Within r2SCAN, LaNiPdAs₂ (I4̄m2, #119) (+0.5% biaxial strain in the (110) plane) (remark: without LO-TO splitting) is found to have a highest Γ-point phonon frequency of 223 1/cm.
Within r2SCAN, LaFe2C2 (I4/mmm) (remark: without LO-TO splitting) is found to have a highest Γ-point phonon frequency of 598 1/cm.
CuAl (P6/mmm, #191) (on the lattice of NiAl) was studied in EAM (force field) (remark: without LO-TO splitting), where its highest Γ-point phonon frequency equals 316 1/cm.
Within PBEsol, Mg₃Pt₂In (P4/mmm, #123) (remark: without LO-TO splitting) is found to have a highest Γ-point phonon frequency of 325 1/cm.
Within MACE-MPA-0 (machine-learned potential), FePd₂Cu (P4/mmm, #123) (-0.75% uniaxial strain along [001]) (remark: without LO-TO splitting) is found to have a highest Γ-point phonon frequency of 232 1/cm.
orthorhombic copper metagermanate (-1.5% uniaxial strain along [010]) was studied in rVV10 (remark: not the ground state; without LO-TO splitting), where its highest Γ-point phonon frequency equals 786 1/cm. Measurements on unstrained CuGeO3 (orthorhombic, Pmma) find a highest zone-centre phonon of 880 cm⁻¹ (powder, 300 K, FT-Raman spectroscopy).
La₄Pt (P2/m, #10) was studied in PET-OMat-S (machine-learned potential) (remark: without LO-TO splitting), where its highest Γ-point phonon frequency equals 129 1/cm.
Cs₃NaTe (Pm3̄m, #221) was studied in PET-MAD-S 1.6 (machine-learned potential) (remark: without LO-TO splitting), where its highest Γ-point phonon frequency equals 133 1/cm.
Within r2SCAN, MgPb₃SnS₅ (R3m, #160) (-1.2% uniaxial strain along [0001]) (remark: without LO-TO splitting) is found to have a highest Γ-point phonon frequency of 282 1/cm.
Within PET-MAD-S 1.6 (machine-learned potential), CsCdTlCl₆ (P312, #149) (remark: without LO-TO splitting) is found to have a highest Γ-point phonon frequency of 236 1/cm.
Within PBEsol, TiRu₂Al₃ (Pm, #6) (remark: without LO-TO splitting) is found to have a highest Γ-point phonon frequency of 435 1/cm.
Ca₂ZnAuN (P4/mmm, #123) was studied in SevenNet-l3i5 (machine-learned potential) (remark: without LO-TO splitting), where its highest Γ-point phonon frequency equals 524 1/cm.
Within PBEsol, RbAg₂RhF₆ (R3̄, #148) (+1.6% biaxial strain in the (11-20) plane) (remark: without LO-TO splitting) is found to have a highest Γ-point phonon frequency of 497 1/cm.
Within HSEsol, Rb4MgP2 (R-3m) (on the lattice of Rb4CdP2) (remark: without LO-TO splitting) is found to have a highest Γ-point phonon frequency of 481 1/cm.
SrSnF₆ (R3̄, #148) was studied in PBEsol (remark: without LO-TO splitting), where its highest Γ-point phonon frequency equals 593 1/cm.
Ag4SrAs2 (R-3m) was studied in PET-OMat-S (machine-learned potential) (remark: without LO-TO splitting), where its highest Γ-point phonon frequency equals 150 1/cm.